Computed values

According to PET-OMat-S (machine-learned potential), Cd13Na in Fm-3c (remark: without LO-TO splitting) has a highest-frequency Γ mode without LO–TO splitting of 142 cm^-1.
According to DFT-PBE, ordered Hf0.125Ti0.875Si0.875Ge0.125 in Pm (at 1.5 GPa) has a N(E) within ~0.4 eV of E_F of 0.401 states/eV per atom.
According to MACE-MPA-0 (machine-learned potential), CoMn3Te4 in C2/m has a Voigt–Reuss–Hill shear modulus of 23.85 GPa and a polycrystalline Young's modulus (Hill) of 59.59 GPa.
According to DFT-PBEsol, Ga2NP in P3m1 (at 2.5 GPa) has a N(E) within ~0.2 eV of E_F of 0.081 states/eV per atom.
At the SCAN level, ordered Si0.5Sn0.5 in P63mc (remark: doubtful: it includes the strain energy of another functional's geometry) shows a relative total energy (P-3m1 phase taken as zero) of -20.08 meV per atom.
According to PET-OMAD-S (machine-learned potential), NbP in F-43m has a relative total energy (I41md phase taken as zero) of 1081 meV per atom.
At the DFT-PBE level, rutile F2Mn in P42/mnm shows a net magnetization of 0.00 μ_B/atom.
According to DFT (LDA), HfTiOs2As2 in Amm2 (-0.5% biaxial strain in the (100) plane) (remark: doubtful: the average over energy may be far from the value at the Fermi level itself, and can even change the other way) has a N(E) within ~0.4 eV of E_F of 0.559 states/eV per atom.
According to DFT (r2SCAN), F7GeTl3 in P4/mbm (under biaxial strain of +1.6% in the (001) plane) has an atomic volume of 17.3 A^3/atom.
At the DFT-PBE level, Au in Im-3m shows an atomic volume of 18.0 A^3/atom. Experimentally, Au (Fm-3m) has a volume of 16.88 Å³/atom (293 K, diffraction).
According to MACE-MPA-0 (machine-learned potential), AuCu2Ti in P4/mmm (under biaxial strain of -2% in the (001) plane) has an energy relative to the unstrained structure of 3.613 meV per atom and an avg. in-plane stress (+ = tension) of -1.881 GPa.
According to PET-MAD-S 1.6 (machine-learned potential), Cd5S2Se2Te in I-4m2 has an atomic volume of 28.6 A^3/atom.